Q: What does SCAN give for BTeTi2 (R-3m, rhombohedral) (at the lattice parameters of Hf2BTe)?
A: The calculated E_g is 0.00 eV.

Task: estimate the hybrid DFT (HSE06) result for SbAsP6 (R3).
Answer: calculated E_g 1.41 eV

Q: What does hybrid DFT (HSE06) give for anatase O2Ti?
A: The calculated E_g is 3.62 eV.
Experimentally, it has a band gap of 3.4 eV.

Task: estimate the hybrid DFT (HSE06) result for CaTe (P63/mmc).
Answer: calculated E_g 2.46 eV
Measurements on CaTe (Fm-3m) find an optical gap of 4.1 eV.

Task: estimate the SCAN+rVV10 result for BrHOSr (P6_3mc, hexagonal).
Answer: calculated E_g 5.07 eV

Q: What does hybrid DFT (HSE06) give for A-La2O3?
A: The calculated E_g is 5.28 eV.
In experiments on it, the band gap is 6.0 eV (approximate).

Task: estimate the hybrid DFT (HSE06) result for TaWB2 (C2).
Answer: calculated E_g 0.00 eV

Q: What does DFT (r2SCAN) give for β-N4Si3 (at 6 GPa)?
A: The calculated E_g is 5.07 eV.
Measurements on N4Si3 (amorphous) at ambient pressure find a band gap of 5.0 eV (298 K).